First-principles data

formula & space group & system & method & remark & result & measured \\
\hline
HfNb$_{4}$C$_{2}$N$_{3}$ & R3m & - & DFT-PBEsol & - & DOS near E$_{F}$ (about ±0.2 eV) 0.389 states/eV per atom & - \\
In3P2As & Pmm2 & +2% biaxial strain in the (001) plane & PBE0 & - & theoretical E$_{g}$ (direct) 1.428 eV & - \\
HfCo$_{2}$NiSi$_{4}$ & Pm & - & DFT (r2SCAN) & doubtful: it includes the strain energy of another functional's geometry & E$_{f}$ -0.3 eV per atom & - \\
HfSiC$_{2}$ & P6$_{3}$mc & - & GW (G₀W₀@PBEsol) & - & theoretical band gap E$_{g}$ 1.5 eV & - \\
VMoGeSi$_{3}$ & Amm2 & at 4.5 GPa & DFT-PBEsol & - & average volume per atom 13 A^3/atom & - \\
InAl$_{2}$As$_{2}$Sb & Imm2 & -0.8% uniaxial strain along [010] & DFT (LDA) & - & theoretical E$_{g}$ (direct) 0.691 eV & - \\
Zn2SeTe & Pm & - & DFT-PBEsol & - & average volume per atom 25 A^3/atom & - \\
GeSi7 & P-43m & -1.2% biaxial strain in the (001) plane & DFT-PBE & without LO-TO splitting & highest Γ-point phonon frequency 500 1/cm & - \\
Li$_{3}$WCo$_{4}$O$_{8}$ & C2/m & - & DFT (r2SCAN) & - & net magnetization 0.1 Bohr magnetons per atom & - \\
Sn$_{2}$Si$_{2}$Ge$_{3}$C & Cm & - & DFT-PBE & - & DOS near E$_{F}$ (about ±0.2 eV) 0.184 states/eV per atom & - \\
ScTaO$_{4}$ & P$\bar{4}$m2 & - & r2SCAN0 & - & theoretical band gap E$_{g}$ 5.2 eV & - \\
MgZnSe2 & P4/mmm & - & DFT-PBE & - & bulk modulus 65 GPa & - \\
C15 CaPd$_{2}$ & Fd$\bar{3}$m & on the lattice of EuPd2 & DFT-PBEsol & - & average nearest-neighbor distance ⟨d$_{NN}$⟩ 2.866 Å; average Ca-site bond length (16 nearest neighbors) 3.213 Å & - \\
hexagonal close-packed Al & - & +4.5% shear strain between [1-100] and [11-20] & EAM (force field) & without LO-TO splitting & highest Γ-point phonon frequency 290 1/cm & - \\
Ni$_{2}$Ge & P6$_{3}$/mmc & - & LAK & doubtful: it includes the strain energy of another functional's geometry & E$_{f}$ -0.1 eV per atom & Ni2Ge (Pnma): formation enthalpy -111 kJ/mol \\
Bi$_{3}$SbSe$_{6}$ & - & nanosheet, +2% uniaxial strain in its plane, at right angles to a shortest lattice vector & DFT-PBEsol & - & ionization energy 5.8 eV & - \\
Ag$_{3}$Cu$_{2}$In & P$\bar{6}$m2 & - & PET-OMat-S (machine-learned potential) & - & average volume per atom 17 A^3/atom & - \\
ordered In$_{0.5}$Ga$_{0.5}$Sb & P3m1 & - & PET-MAD-S 1.6 (machine-learned potential) & - & lowest zone-center optical phonon frequency (negative if imaginary) 41.39 1/cm & - \\
α-Li$_{3}$N & - & -1% biaxial strain in the (0001) plane & MACE-MPA-0 (machine-learned potential) & - & average volume per atom 11 A^3/atom & unstrained Li3N (P6/mmm): volume 11.36 Å³/atom (diffraction) \\
Sb$_{2}$SeTe$_{2}$ & - & nanosheet, +3.6% biaxial strain in its plane & HSE06@PBE & doubtful & ionization energy 5.3 eV & - \\
CsScBr$_{2}$Cl & P4/mmm & +0.75% biaxial strain in the (110) plane & DFT-PBEsol & - & strain perpendicular to the (110) plane -0.640 % & - \\
Sr$_{2}$ZrRuO$_{6}$ & I4/m & - & rev-vdW-DF2 & - & net magnetization 0.2 Bohr magnetons per atom & - \\
TiFe & Pm-3m & +3.6% biaxial strain in the (001) plane, other dimensions held & DFT-PBEsol & without LO-TO splitting & highest Γ-point phonon frequency 215 1/cm & - \\
AlBP$_{2}$ & P3m1 & -2% biaxial strain in the (0001) plane & PET-OMat-S (machine-learned potential) & - & total energy per atom referenced to zero strain 7.374 meV/atom; mean in-plane normal stress in the tension-positive convention -3.700 GPa & - \\
TaW & Cmme & +1% biaxial strain in the (100) plane & DFT-PBEsol & - & DOS near E$_{F}$ (about ±0.2 eV) 0.716 states/eV per atom; Fermi-surface average of v$_{F}$ 5.848 10⁵ m/s; total energy per atom referenced to zero strain 3.681 meV/atom; mean in-plane normal stress in the tension-positive convention 3.778 GPa & - \\
ZrSnS$_{4}$ & P$\bar{3}$m1 & - & DFT (LDA) & - & average volume per atom 21 A^3/atom & - \\
Co$_{2}$AgSn & Fm$\bar{3}$m & - & LAK & not the ground state; doubtful: the cell isn't fully relaxed & E$_{f}$ 0.6 eV per atom & - \\
MgAuP & P$\bar{6}$2m & - & DFT-PBEsol & - & DOS near E$_{F}$ (about ±0.2 eV) 0.167 states/eV per atom & - \\
WCrO$_{6}$ & P2$_{1}$ & +3.6% shear strain between [001] and [100] & PET-OMAD-S (machine-learned potential) & - & total energy per atom referenced to zero strain 2.738 meV/atom; shear stress 1.867 GPa & - \\
TaVO$_{4}$ & P$\bar{4}$2$_{1}$m & - & MACE-MPA-0 (machine-learned potential) & - & lowest zone-center optical phonon frequency (negative if imaginary) 120.5 1/cm & - \\
cubic SrTiO$_{3}$ & Pm$\bar{3}$m & - & DFT-PBE & - & theoretical band gap E$_{g}$ 1.8 eV & band gap 3.2 eV (powder, photoelectrochemical photocurrent spectrum) \\
LaYAl$_{2}$O$_{6}$ & I$\bar{4}$2m & +1.6% uniaxial strain along [100] & SevenNet-0 (machine-learned potential) & - & average volume per atom 11 A^3/atom & - \\